DFT results

* ScInS$_{3}$ (100) surface in Fddd, orthorhombic: r2SCAN meta-GGA ionization energy 6.13 eV
* Cd$_{6}$PtO$_{8}$ in Fm-3m, cubic: r2SCAN meta-GGA lattice thermal conductivity along a at 300 K by the Boltzmann equation in r2SCAN 5.29 W/(m K), lattice thermal conductivity along b at 300 K by the Boltzmann equation in r2SCAN 5.29 W/(m K), lattice thermal conductivity along c at 300 K by the Boltzmann equation in r2SCAN 5.29 W/(m K), free path beyond which half of the heat is carried at 300 K by the Boltzmann equation in r2SCAN 66.1 nm, mean lattice thermal conductivity with one isotope of each element at 300 K by the Boltzmann equation in r2SCAN 5.32 W/(m K), share of the heat-carrying phonons' scattering that is by four-phonon collisions at 300 K by the Boltzmann equation in r2SCAN 8.4 %
* cubic perovskite barium zirconate: harmonic phonons in HSE06 (as a correction to r²SCAN's) lowest optical phonon at Γ (negative if imaginary) by HSE06 100 cm⁻¹, highest phonon at Γ without the LO shift by HSE06 496 cm⁻¹, lowest phonon among the waves that double the cell (negative if imaginary) by HSE06 -21 cm⁻¹, most imaginary phonon (negative, or 0 if there is none) by HSE06 -21 cm⁻¹, highest phonon by HSE06 811 cm⁻¹; vs measured: highest zone-centre phonon 520 cm⁻¹ (cubic perovskite, ceramic, IR spectroscopy)
* GeVO(PO$_{4}$) in P-1, triclinic: r²SCAN+U magnetic moment 0.00 μB per atom
* Cu$_{3}$NiO$_{6}$ in Cmmm, orthorhombic: r²SCAN, with independent particles film's extinction coefficient k at 193 nm 0.82, film's refractive index n at 193 nm 1.25
* Fe$_{6}$Ga in R-3m, rhombohedral: r²SCAN+rVV10 volume 11.8 Å³ per atom
* Sc$_{6}$AsS$_{3}$ (20-1) surface in P2$_{1}$/m, monoclinic: r2SCAN meta-GGA surface energy 0.96 J/m²
* SrPtGe$_{2}$ in Cmcm, orthorhombic: r2SCAN meta-GGA shear modulus 23 GPa, Young's modulus 62 GPa
* cadmium sulphide in P6$_{3}$mc, hexagonal: an optimally tuned hybrid with spin-orbit coupling calculated band gap 2.69 eV; vs measured: CdS (sphalerite, F-43m): band gap 2.4 eV
* Sr$_{4}$Bi$_{2}$O (001) surface in I4mm, tetragonal: r²SCAN+rVV10 surface energy 0.49 J/m²
* chalcopyrite copper aluminum disulfide, temperature: 300, mass of: Al, mass: 150.0: Boltzmann equation in r²SCAN, with Al's mass set to 150 mean lattice thermal conductivity at 300 K by the Boltzmann equation in r2SCAN, with one element's mass changed 13.12 W/(m K), lattice thermal conductivity in its best direction at 300 K by the Boltzmann equation in r2SCAN, with one element's mass changed 14.19 W/(m K), lattice thermal conductivity in its worst direction at 300 K by the Boltzmann equation in r2SCAN, with one element's mass changed 12.59 W/(m K), ratio of the best direction's lattice thermal conductivity to the worst's at 300 K by the Boltzmann equation in r2SCAN, with one element's mass changed 1.13, mean lattice thermal conductivity with one isotope of each element at 300 K by the Boltzmann equation in r2SCAN, with one element's mass changed 13.18 W/(m K), mean width of the phonons, as a share of their frequency, at 300 K by the Boltzmann equation in r2SCAN, with one element's mass changed 1.14 %
* ScTi$_{2}$Ga$_{4}$ in I4/mmm, tetragonal: r2SCAN meta-GGA density 5.92 g/cm³, energy above competing phases -7 meV/atom, cohesive energy 4.11 eV/atom, states at Fermi level 0.49 per eV per atom
* ordered Hg$_{0.5}$Cd$_{0.25}$Zn$_{0.25}$S in I-42m, tetragonal: r²SCAN+rVV10 density 6.19 g/cm³, energy above competing phases 29 meV/atom, cohesive energy 2.63 eV/atom
* Zr8O3N2 in C2/m: r2SCAN meta-GGA phonon-limited resistivity at 300 K along the best direction in r2SCAN, with any correction for spin-orbit coupling 83.78 μΩ cm
* NdFe2Ge2 in I4/mmm, (103) surface: r2SCAN meta-GGA surface energy 1.18 J/m²
* Hf$_{4}$ZrN$_{4}$ in I4/m, tetragonal: r2SCAN meta-GGA volume 13.0 Å³ per atom
* Ga$_{3}$Te in R-3m, rhombohedral: r²SCAN+rVV10 ratio of the second-greatest to the greatest of the three principal plasma energies 0.92, share of sunlight that a flat surface absorbs 21 %, transmittance of daylight through a film 10 nm thick 14 %, plasmonic quality −ε1/ε2 at 633 nm 1.04, reflectance at 633 nm 79 %, contrast of the reflectance between polarisations at 633 nm 1 points
* HgZn$_{2}$Se$_{3}$ (132) surface in Imm2, orthorhombic: r²SCAN+rVV10 surface energy 0.46 J/m²
* AuAl in P2$_{1}$/m, monoclinic: DFT (PBEsol) magnetic moment 0.00 μB per atom
* V$_{2}$GaN (10-10) surface in P6$_{3}$/mmc, hexagonal: r2SCAN meta-GGA surface energy 1.56 J/m²
* TiMoN2 in P-6m2: HSE06 hybrid DFT formation energy -0.96 eV per atom
* AgAuCl4 in C2/c, start: r²SCAN: G₀W₀@r²SCAN least direct gap by G0W0 from r2SCAN 2.14 eV, excess of the least direct gap over the band gap by G0W0 from r2SCAN 0.00 eV
* cinnabar-type mercury selenide in P3$_{2}$21, trigonal: r²SCAN's bands fitted to HSE06's (with spin-orbit coupling) band gap of the bands used, in HSE06 with spin-orbit coupling 1.23 eV
* K$_{2}$NaTiOF$_{5}$ in I4mm, tetragonal: TASK calculated band gap 5.15 eV
* HfSe3 in P21/m: HSE06+D3 calculated band gap 0.64 eV; vs measured: optical gap 1.02 eV (ZrSe3 type, diffuse reflectance spectroscopy)
* barium cadmium tantalate in P-3m1, trigonal: DD-r²SCANH with spin-orbit coupling excess of the least direct gap over the band gap by DD-r2SCANH 0.13 eV
* TiMo$_{3}$ (010) surface in Immm, orthorhombic: r2SCAN meta-GGA surface energy 2.84 J/m²
* AgAl$_{3}$As$_{2}$Se$_{2}$ in P-4m2, tetragonal: PBEsol, with HSE06's band energies acoustic phonons' share of the holes' resistance, to the nearest 5% 5 %, momentum relaxation time of holes 34 fs, hole mobility along c, where the crystal is tetragonal, trigonal or hexagonal 50 cm²/(V s), hole mobility from full matrix elements, along the best axis 63 cm²/(V s), size of the Seebeck coefficient with 10¹⁸ holes per cm³, by that model 460 μV/K, holes' density-of-states mass on HSE06's bands 0.84 mₑ
* MgMnTe$_{2}$ in P-4m2, tetragonal: r²SCAN, with PBEsol+U's ε∞ largest coupling of a longitudinal thickness vibration 0.2 %, largest longitudinal piezoelectric voltage coefficient 33.5 mV m/N, largest harvesting figure e31,f²/ε 0.1 GPa, largest coupling of a shear thickness vibration 0.6 %
* Ti$_{5}$Bi in P-62m, hexagonal: r²SCAN+rVV10 largest atomic moment 0.53 μB, magnetisation 0.01 T, size of the spin polarisation at Fermi level 14 %, lead of parallel spins over the best other order -15 meV per magnetic atom
* CdZn$_{2}$Te$_{3}$ in Cc, monoclinic: Boltzmann equation in r²SCAN+rVV10 share of the lattice thermal conductivity that is tunnelling between modes at 300 K by the Boltzmann equation in r2SCAN 2.03 %, ratio of the best direction's lattice thermal conductivity to the worst's at 300 K by the Boltzmann equation in r2SCAN 1.14, lattice thermal conductivity in its worst direction at 300 K by the Boltzmann equation in r2SCAN 5.47 W/(m K), mean width of the phonons, as a share of their frequency, at 300 K by the Boltzmann equation in r2SCAN 1.27 %, mean lattice thermal conductivity at 300 K by the Boltzmann equation in r2SCAN 5.88 W/(m K)
* Sr3Fe2O5 in Immm: harmonic phonons in HSE06 (with PBEsol+U's Born charges) mean phonon frequency by HSE06 259 cm⁻¹, zero-point energy by HSE06 48.2 meV per atom, lowest phonon among the waves that double the cell (negative if imaginary) by HSE06 44 cm⁻¹, top of the phonon spectrum by HSE06 658 cm⁻¹, root-mean-square displacement of Sr along one axis at 0 K by HSE06 0.039 Å, mean force constant of Sr by HSE06 118.5 N/m